WGaCs3O6 [No. 36]
functional: r²SCAN
net spin moment: 0.00 μ_B/atom

Sn2OF2 [No. 12]
functional: r²SCAN
atomic volume: 18.9 Å^3/atom
measured: volume 18.87 Å³/atom (diffraction)

Bi4RuI2 [No. 87]
functional: r2SCAN+rVV10
separation ΔE between the top valence band and the next lower band at the hole band edge: 0.64 eV
minimum interband spacing to the next-higher band over near-edge electron states: 0.00 eV
minimum energy spacing between the highest and second-highest valence bands near the band edge: 0.16 eV

Th2Sb2AsS [No. 99]
functional: the learned potential PET-MAD, at its own relaxed structure and not DFT's
MLIP-relaxed volume: 25.65 Å^3/atom
E_f (MLIP energies, MLIP-relaxed geometries): -1.403 eV/atom
formation energy with respect to competing phases, with relaxations and energies from the same ML interatomic potential: -1 meV atom⁻¹

Pb4AgTe4I [No. 87]
functional: HSE
computed band gap: 1.24 eV

Li2SeCl6 [P-31m]
functional: time-dependent LDA
main peak position of the TDDFT energy-loss function: 22.5 eV

BeNH [P4/nmm]
functional: r2SCAN+rVV10
net spin moment: 0.00 μ_B/atom

KAlSe2O8 [No. 147]
functional: HSE
computed direct band gap: 6.01 eV

BiPbO2Br [No. 99]
functional: r²SCAN
formation energy: -1.25 eV/atom

ThBiPo [P4/nmm]
functional: r²SCAN
electrical resistivity of a square nanowire 8 nm wide at 300 K (r2SCAN): 39.8 micro-ohm cm

AuBaSi [No. 187]
functional: GGA-PBE
net spin moment: 0.00 μ_B/atom

Pb2TlSbTe4 [No. 65]
functional: HSE
computed direct band gap: 0.53 eV

YCuOSe [P4/nmm]
functional: r2SCAN+rVV10
remark: without LO-TO splitting
ω_max(Γ): 535 1/cm

CuI [P63/mmc]
functional: r2SCAN, averaged at 300 K
average hole effective mass: 2.13 m₀
measured: CuI (F-43m): hole mass 1.4 m_e (from emission band temperature shift, exciton-electron collision emission)

Ni2LaBaP2 [No. 194]
functional: r²SCAN
density: 6.12 g/cm3
E_compound − E_competing phases: 63 meV atom⁻¹
cohesive energy per atom: 4.76 eV/atom
density of states at the Fermi level: 0.29 per eV per atom

MgRa2Cl6 [No. 225]
functional: r2SCAN+rVV10
computed band gap: 5.16 eV

MgBaSbBr [No. 164]
functional: r2SCAN+rVV10
net spin moment: 0.00 μ_B/atom

TiK2O3 [No. 33]
functional: r2SCAN, of the electrons alone, at long wavelengths
n_max − n_min: 0.009
refractive index n: 1.674

BaTl4S3 [No. 140]
functional: r²SCAN
density: 7.60 g/cm3
E_compound − E_competing phases: 74 meV atom⁻¹
cohesive energy per atom: 3.25 eV/atom

Hf2BaSe4 [No. 10]
functional: r2SCAN+rVV10
density: 7.04 g/cm3
E_compound − E_competing phases: 110 meV atom⁻¹
cohesive energy per atom: 5.44 eV/atom
density of states at the Fermi level: 0.41 per eV per atom

Li3BaZn2 [P-3m1]
functional: r²SCAN
net spin moment: 0.09 μ_B/atom

Lu2GeTe [R-3m]
functional: r2SCAN+rVV10
net spin moment: 0.00 μ_B/atom

ZrCuSiAs [P4/nmm]
functional: r²SCAN
net spin moment: 0.00 μ_B/atom

TiNF [No. 57]
functional: r²SCAN
optical dielectric constant: 8.25

CuSrN [No. 131], temperature: 300
functional: a constant relaxation time in r2SCAN with spin-orbit coupling
intrinsic (undoped) thermoelectric power at 300 K: -16 μV/K

pyrite-type PtAs2
functional: r²SCAN
density: 10.56 g/cm3
E_compound − E_competing phases: -328 meV atom⁻¹
cohesive energy per atom: 4.40 eV/atom
measured: density 10.58 g/cm³ (sperrylite, 298 K)

AgBaLuSe3 [Cmcm]
functional: r2SCAN+rVV10 with independent particles and r2SCAN+rVV10's gap, where absorption reaches 1 per μm
remark: by direct transitions alone, 0.50 eV above the indirect gap
photon energy at which the absorption coefficient reaches 1 μm⁻¹: 2.08 eV

PdP3 [No. 204]
functional: GGA-PBEsol
average linear CTE at 300 K from full quasi-harmonic PBEsol calculations: 8.1 10⁻⁶/K
PBEsol percentage of the other modes' thermal expansion cancelled at 300 K by phonons that stiffen on expansion: 0.0 %

Ca2NH [No. 227]
functional: HSE
atomic volume: 16.0 Å^3/atom
measured: volume 16.28 Å³/atom (293 K, diffraction)

BaP8 [No. 2], gap: HSE06, wavelength: 589, thickness: 500
functional: an independent-particle absorption spectrum (r2SCAN, shifted to HSE06's gap)
computed energy of the absorption threshold above the fundamental gap: 0.54 eV
spread in the absorption edge across light polarizations: 0.16 eV
α at λ = 589 nm: 25.05 per μm
theoretical maximum solar cell efficiency for a film 500 nm thick: 13.0 %
refractive index at 589 nm: 3.56
Δn at 589 nm: 0.549

InCdNi3S2 [No. 166]
functional: phonons alone in PBEsol, at 300 K
electron MFP at 300 K: 9.9 nm

BaGeO3 [P-1], gap: HSE06, wavelength: 589, thickness: 500
functional: r2SCAN+rVV10
computed Kane energy parameter of the lowest vertical band-to-band transition: 0.10 eV